{"compound": "ThSeS", "space_group": "P42/mmc", "method": "a calculation of effective masses (r²SCAN on HSE06's structure, without spin-orbit coupling)", "⟨m_h*⟩ [m_0]": 0.65, "electron DOS mass [m_0]": 1.77, "electron effective mass in the lightest direction [m_0]": 0.88, "effective electron mass m_n* in the direction of largest mass [m_0]": 0.91, "CB to CB+1 separation ΔE at the CBM k-point [eV]": 0.00, "density-of-states mass m_d* for holes calculated with r2SCAN [m_0]": 3.48}
{"compound": "hexagonal YAlO3", "space_group": "P63/mmc", "method": "r²SCAN", "calculated band gap E_g [eV]": 4.37}
{"compound": "Bi2S2AtI", "space_group": "Pmm2", "method": "r²SCAN+rVV10", "atomic volume [Å³/atom]": 36.0}
{"compound": "Ge2As2Te2Se3", "space_group": "P-3m1", "method": "vdW-DF-cx", "crystal density [g cm⁻³]": 6.02}
{"compound": "PbFCl-type strontium fluoroiodide", "method": "r²SCAN+rVV10", "magnetization M [μB/atom]": 0.00}
{"compound": "Te2BrCl", "space_group": "C2/m", "method": "HSE06+D3", "atomic volume [Å³/atom]": 30.5}
{"compound": "Ir5Fe2Sc", "space_group": "I4/mmm", "method": "r²SCAN", "largest local moment [Bohr magnetons]": 3.13, "saturation magnetization [T]": 0.00, "magnitude of the spin polarisation P at the Fermi energy [%]": 0.0, "energy of the lowest non-ferromagnetic order relative to the ferromagnetic state [meV per magnetic atom]": -113}
{"compound": "stannite HgCu2GeTe4", "method": "r²SCAN+rVV10", "crystal density [g cm⁻³]": 6.71, "decomposition energy ΔE_d (compound minus competing phases) [meV atom⁻¹]": 0, "cohesive energy [eV/atom]": 3.01, "density of states at the Fermi level [per eV per atom]": 0.03, "measured": "density = 6.783 g/cm³ (stannite, 300 K, X-ray)"}
{"compound": "Na2POS2", "space_group": "C2/m", "method": "r²SCAN+rVV10", "atomic volume [Å³/atom]": 19.1}
{"compound": "KPO3", "space_group": "Pnma", "system": "gap: G0W0", "method": "the Bethe-Salpeter equation (on r²SCAN's bands)", "BSE binding energy of the lowest singlet exciton [eV]": 1.395, "energy offset ΔE of the lowest optically bright exciton from the lowest singlet state [meV]": 0.000, "energy of the first non-dark singlet exciton relative to the lowest singlet [meV]": 0.000, "total oscillator strength f_tot of the first bright exciton [per nm³]": 0.23, "lowest bright exciton oscillator strength for optimally polarised light [per nm³]": 0.7, "singlet–triplet energy gap ΔE_ST [meV]": 199.9}
{"compound": "Ba3B2Se6", "space_group": "C2/c", "method": "r²SCAN+rVV10", "formation energy [eV/atom]": -1.40}
{"compound": "Cu4CaLi", "space_group": "P-6m2", "method": "GGA-PBE", "atomic volume [Å³/atom]": 15.7}
{"compound": "Rh6ThLu", "space_group": "Fm-3m", "system": "wavelength: 633, thickness: 10", "method": "GGA-PBEsol", "minimum plasma energy over polarizations [eV]": 5.48, "width of the transparency window above the lowest plasmon [eV]": 0.00, "reflectance (633 nm) [%]": 76, "−Re(ε)/Im(ε) at a wavelength of 633 nm": 1.02, "L* value": 87, "a* (CIE 1976 L*a*b*)": -7}
{"compound": "Pt4NiLa3", "space_group": "P-6", "method": "isotropic Eliashberg theory in PBEsol", "isotropic Eliashberg T_c [K]": 0.0}
{"compound": "Be2GeO4", "space_group": "P-1", "system": "temperature: 300, bands: hse06, carriers: electrons, doping: 19", "method": "strained cells' levels (r²SCAN, without spin-orbit coupling)", "deformation potential Ξ of the conduction band [eV]": 4.6}
{"compound": "hexagonal lanthanum hydroxide", "space_group": "P63/m", "method": "HSE", "remark": "without LO-TO splitting", "ω_max(Γ) [cm⁻¹]": 3867, "measured": "highest zone-centre phonon = 3616 cm⁻¹ (hexagonal, powder, FT-IR)"}
{"compound": "Ru2YSi2(001) surface", "space_group": "I4/mmm", "method": "RPBE", "RPBE-calculated hydrogen adsorption energy ΔE_H* [eV]": -0.12}
{"compound": "TaHfCN", "space_group": "P4/mmm", "method": "GGA-PBEsol", "lowest principal resistivity ρ_min at 300 K (phonon scattering only) [micro-ohm cm]": 15.00, "maximum-to-minimum directional resistivity ratio": 1.03, "ρ(300 K) for 8 nm × 8 nm wire [micro-ohm cm]": 21.1}
{"compound": "SrGa2S4", "space_group": "I-4", "method": "r²SCAN", "calculated band gap E_g [eV]": 3.43, "measured": "SrGa2S4 (orthorhombic, Fddd): band gap = 4.4 eV"}
{"compound": "CdAg5TlSe4", "space_group": "Cm", "method": "r²SCAN+rVV10", "crystal density [g cm⁻³]": 7.69, "decomposition energy ΔE_d (compound minus competing phases) [meV atom⁻¹]": 49, "cohesive energy [eV/atom]": 2.99}
{"compound": "WS2", "space_group": "R3m", "method": "HSE06+D3", "atomic volume [Å³/atom]": 16.7, "measured": "volume = 17.74 Å³/atom (diffraction)"}
{"compound": "Rb2AgAsCl6", "space_group": "Fm-3m", "method": "r²SCAN, averaged at 300 K", "⟨m_h*⟩ [m_0]": 0.449}
{"compound": "AlCdZr3", "space_group": "Cmcm", "method": "r²SCAN", "atomic volume [Å³/atom]": 20.9}
{"compound": "NbCa3LiN4", "space_group": "Pnna", "method": "r²SCANh", "calculated smallest direct gap [eV]": 3.47, "crystal density [g cm⁻³]": 3.54}